BaMn$_2$Cu$_2$Sb$_3$ (barium manganese copper antimonide) (P4mm) was studied in DFT (r2SCAN), where its total magnetic moment per atom equals 0.0 μB per atom.
Within r2SCAN+D4, C2H4N3S2Br (P-1) is found to have a total magnetic moment per atom of 0.0 μB per atom.
Within DFT (r2SCAN), CCs$_2$N$_2$ (P$\bar{3}$m1) (ISPIN = 1) is found to have a formation enthalpy of -0.5 eV atom⁻¹.
B$_4$C$_3$ (I$\bar{4}$3d) was studied in DFT (r2SCAN), where its D$_{calc}$ equals 2.54 g/cm³ and its atomisation energy per atom equals 6.61 eV atom⁻¹.
Within r2SCAN+rVV10, MnNb$_3$S$_6$ (manganese niobium sulfide) (P6$_3$22) is found to have a formation enthalpy of -1.3 eV atom⁻¹.
IrLiSe2 (P-3m1, No. 164) was studied in r2SCAN+rVV10, where its V/N equals 18 Å3/atom.
Within hybrid DFT (HSE06), BeBrF (Cmc2$_1$) is found to have a calculated minimum direct band gap of 7.04 eV, a D$_{calc}$ of 2.68 g/cm³ and a formation energy with respect to competing phases of 14 meV/atom.
thallium magnesium chloride (Pm$\bar{3}$m) was studied in r2SCAN+rVV10, where its D$_{calc}$ equals 4.61 g/cm³, its formation energy with respect to competing phases equals 13 meV/atom and its atomisation energy per atom equals 3.46 eV atom⁻¹.
LiSrF$_3$ (lithium strontium fluoride) (Pm$\bar{3}$m) was studied in r2SCAN+rVV10, where its D$_{calc}$ equals 4.60 g/cm³, its formation energy with respect to competing phases equals 28 meV/atom and its atomisation energy per atom equals 5.07 eV atom⁻¹.
LaAu$_2$Sb (lanthanum gold antimonide) (P6$_3$/mmc) was studied in DFT (r2SCAN), where its incompressibility equals 85 GPa.
LiTiO2 (I41/amd) was studied in DFT (r2SCAN), where its D$_{calc}$ equals 4.18 g/cm³, its formation energy with respect to competing phases equals -18 meV/atom and its atomisation energy per atom equals 5.86 eV atom⁻¹. Measurements on LiTiO2 (Fm-3m) find a density of 3.8 g/cm³ (powder, cubic, disordered Li and Ti).
Within DFT (PBE), the Li-Ca-Sn compound Li$_2$CaSn (Fm$\bar{3}$m) is found to have a total magnetic moment per atom of 0.0 μB per atom.
Within the Bethe-Salpeter equation (on r2SCAN's bands), RbTlCa$_2$F$_6$ (rubidium thallium calcium fluoride) (Fm$\bar{3}$m) is found to have a S$_1$ exciton binding energy (BSE) of 1.617 eV, a first bright exciton energy above S$_1$ of 0.000 meV, an E(first non-dark singlet) − E(S$_1$) of 0.000 meV, a total oscillator strength density of the lowest-lying bright exciton of 13.32 per nm³, an oscillator strength of the first bright exciton along its strongest polarization direction of 13.3 per nm³ and an energy of the lowest singlet exciton relative to the lowest triplet of 1066.7 meV.
Within r2SCAN+U, Na2CrO3 (C2/c) (remark: the magnetic order is undecided) is found to have a maximum magnetic moment on an individual atom of 1.58 Bohr magnetons, a μ_0M_s of 0.00 T and an E(lowest non-FM order) − E(FM) of -0.4 meV per magnetic atom.
Within DFT (r2SCAN), fluorite-type barium fluoride is found to have a V/N of 20 Å3/atom. Experiment gives it a volume of 19.86 Å³/atom (diffraction).
Within r2SCAN+rVV10, CsMgAlCl$_6$ (cesium magnesium aluminum chloride) (F$\bar{4}$3m) is found to have a V/N of 26 Å3/atom.